First-principles data

Q: What does EAM (force field) give for fcc Au?
A: The atomic volume is 17.0 Å3/atom.
Measurements on it find a volume of 16.88 Å³/atom (293 K, diffraction).

Task: estimate the DFT-PBEsol result for MgAlSe₂I (space group P2/m).
Answer: atomic volume 27.0 Å3/atom

Q: What does DFT-PBEsol give for RuRhTi2 (space group P4/mmm)?
A: The atomic volume is 14.3 Å3/atom.

Task: estimate the DFT-PBE result for Nb₂C (space group P3̄m1).
Answer: atomic volume 14.1 Å3/atom

Task: estimate the SevenNet-0+D3(BJ) (machine-learned potential) result for stannite Cu₂CdSiTe₄ (space group I4̄2m) (at p = 2 GPa) (remark: doubtful: it relaxed to a cell whose proportions differ from the given one's by over 8%).
Answer: atomic volume 26.1 Å3/atom

Q: What does PET-OMat-S (machine-learned potential) give for Rb₂Au₂I₅Cl (space group Cm)?
A: The atomic volume is 42.9 Å3/atom.

Task: estimate the PBE+D4+SOC result for cubic perovskite LaAlO₃ (at p = 6 GPa).
Answer: atomic volume 10.5 Å3/atom
In experiments on LaAlO3 (Pm-3m) at ambient pressure, the volume is 11.11 Å³/atom (diffraction).

Task: estimate the DFT-PBE result for vacancy-ordered double perovskite Cs₂TiCl₆.
Answer: atomic volume 32.8 Å3/atom
Measurements on it find a volume of 29.64 Å³/atom (diffraction).

Q: What does DFT-PBE give for Co₂Pd₃Ni₃Ge₈ (space group Pm) (ε_biax = -0.8% in the (100) plane)?
A: The atomic volume is 14.6 Å3/atom.

Task: estimate the PBE+D3(BJ) result for AlBP2 (space group P-6m2) (at 3 GPa).
Answer: atomic volume 14.0 Å3/atom

Task: estimate the DFT (LDA) result for AgAuNi₄Sn₄ (space group Pm) (-2.4% axial strain in the [010] direction).
Answer: atomic volume 16.0 Å3/atom

Task: estimate the SevenNet-l3i5 (machine-learned potential) result for NiAuSn₈ (space group C222) (ε_biax = -1.2% in the (100) plane).
Answer: atomic volume 24.6 Å3/atom

Q: What does revPBE give for Mg₂MoN₂I (space group P6̄m2)?
A: The atomic volume is 16.1 Å3/atom.

Task: estimate the GFN1-xTB (tight binding) result for zinc-blende SiGe (space group F-43m).
Answer: atomic volume 23.1 Å3/atom

Task: estimate the r2SCAN+D3(BJ) result for Ge₇Si (space group Amm2).
Answer: atomic volume 22.2 Å3/atom

Task: estimate the DFT-PBE result for Sr₂HfSnO₆ (space group P4/mmm).
Answer: atomic volume 14.0 Å3/atom